Calculated properties

At the DFT-LDA level, tetragonal Hf1 O6 Sr2 Ti1(100) (I4/m) (5.5 Å slab) shows a CBM depth below vacuum of 2.05 eV. At the DFT-LDA level, monoclinic Hf2 N8 Sn3 Zr1 (C2/m) (remark: doubtful: the gap is so narrow that the bands may be crossed or inverted) shows a computed E_gap of 0.02 eV. At the rev-vdW-DF2 level, an ultrathin sheet of orthorhombic Ge1 Te1 (Ibam) (number of layers: 2) shows an ionization potential of 4.88 eV. According to DFT (PBEsol), a (110) slab of As1 Ga1 (≈10 Å thick, As → P substitution at the outermost As sites) has a ⟨dNN⟩ of 2.399 Å, a thickness between the outermost atoms of 8.156 Å and a distance from a substituted site to the nearest host atom in the film of 2.364 Å. According to DFT (r2SCAN), trigonal Hg3 S1 Te2 (P3m1) has an average volume per atom of 32.3 Å^3/atom. At the DFT (PBE) level, a substitutional indium impurity at the titanium site (site 1 of 2) in orthorhombic ordered Hf₀.₂₅Ti₀.₇₅O₂ (C222) (sublattice concentration 1/9) shows a total spin moment per cell of 1 Bohr magnetons and a maximum local spin moment of 0.557 Bohr magnetons. At the optB86b-vdW level, SnGe4C (P3m1) shows a density of states N(E) averaged over approximately EF ± 0.4 eV of 0.205 states/eV per atom. According to DFT (PBE), a neutral H interstitial in GeSi11 (Pmm2) (24-atom cell) has a largest atomic shift in the host crystal of 0.500 Å. At the DFT (r2SCAN) level, an ultrathin sheet of CdI2-type NiO₂ (layer number N = 1) shows an ionization potential of 8.84 eV. According to DFT (PBE), anti-CdCl2-type Y₂C(112̄0) (9.0 Å slab) has a surface energy γ of 1.29 J/m2. According to DFT-LDA, a sheet of α-GeSe (Pnma) (2 layers) has an ionization potential of 4.94 eV. Experimentally, GeSe (orthorhombic (GeS-type, Pnma)) has an ionisation energy of 5.47 eV (photoemission). According to DFT (PBE), a neutral In vacancy in InGaZnO4 (R3m) (28-atom cell, from the pure elements) (remark: doubtful: it includes the strain energy of another functional's geometry) has an energy of formation of 8.20 eV. At the PBE+D3(BJ) level, cubic ordered Zn₀.₇₅Cd₀.₂₅Se (P4̄3m) shows an average volume per atom of 24.0 Å^3/atom. According to DFT (PBE), tetragonal ordered Ga₀.₅Al₀.₅Sb (P4̄m2) has a computed E_gap of 0.36 eV. At the WC level, Heusler VCo₂Sn shows a net magnetization of 0.73 μB per atom. Measurements on it find a saturation moment per atom of 0.302 μB (L2_1 Heusler). According to PBE+D3(BJ), a substitutional phosphorus impurity at the sulfur site (site 3 of 3) in trigonal Mo1 Nb1 S3 Se1 (P3m1) (sublattice concentration 1/12) has a density of states N(E) averaged over approximately EF ± 0.4 eV of 0.389 states/eV per atom. According to DFT (PBEsol), orthorhombic Cd1 Mg1 O4 Zn2 (Amm2) has an electron band mass of 0.17 m_0. At the BLYP level, a (101̄0) slab of Ca1 Li2 (≈11 Å thick, Ca → Sr substitution at the outermost Ca sites) shows a workfunction of 2.23 eV. At the DFT (PBEsol) level, a (112̄0) slab of As2 Mg1 Si1 (slab thickness of about 10 Å, indexed in the ordered cell, As atoms nearest the surface replaced with Bi) shows a ⟨dNN⟩ of 2.411 Å, a thickness between the outermost atoms of 9.935 Å and a distance from a substituted site to the nearest host atom in the film of 2.539 Å. According to optB88-vdW, the (100) surface of O'3-NaNiO2 (C2/m) (5.0 Å film) has a computed E_gap of 0.23 eV. According to DFT (PBEsol), monoclinic Hg1 Mg2 Se4 Zn1(010) (Cm) (8.4 Å slab) has a ⟨dNN⟩ of 2.477 Å, a geometric slab thickness excluding atomic radii of 6.999 Å and a shortest interatomic contact of 2.373 Å. At the DFT (PBE) level, an ultrathin sheet of monoclinic ordered Hf₀.₅Zr₀.₅Se₂ (C2/m) (layer number N = 1) shows an ionization potential of 5.63 eV. At the DFT (PBEsol) level, rhombohedral Li2 Nb1 O6 Ta1 (R3̄) shows a computed min. direct gap of 2.843 eV. According to PW91, half-Heusler TiPtGe(110) (F4̄3m) (10.5 Å slab) has an ionization potential of 4.30 eV. At the DFT (PBEsol) level, trigonal ordered Sc₀.₅Ga₀.₅N(112̄0) (P3m1) (8.4 Å slab) shows a computed E_gap of 1.85 eV. At the DFT (r2SCAN) level, a neutral selenium interstitial in cubic ordered BeTe₀.₂₅Se₀.₇₅ (P4̄3m) (pure-element reservoirs, 32-atom supercell) shows an energy of formation of 2.81 eV. At the DFT (r2SCAN) level, TiCoSi (P31m) shows an a-axis length of 5.976 Å and a lattice parameter c of 3.705 Å. According to HSE06@PBE, scheelite-type ZrGeO₄(001) (10.5 Å slab) has a CBM depth below vacuum of 2.91 eV. At the DFT (PBE) level, orthorhombic Mo2 Ta1 W1 (Cmm2) shows a density of states N(E) averaged over approximately EF ± 0.2 eV of 0.444 states/eV per atom and an average band velocity magnitude at EF of 6.853 10⁵ m/s. According to DFT (PBEsol), a substitutional fluorine impurity at the carbon site (site 3 of 3) in triclinic C3 Hf2 N3 Ti4 (P1) (sublattice concentration 1/6) has an energy of substitution of -2.25 eV. According to B3LYP, TiSnS2Se2 (P3m1) has a computed widest DOS gap near the Fermi level EF of 1.314 eV and a computed HOMO-LUMO gap of 1.314 eV. According to LAK, a sheet of HfZrSn2N4Cl4 (remark: doubtful) has a CBM depth below vacuum of 5.29 eV.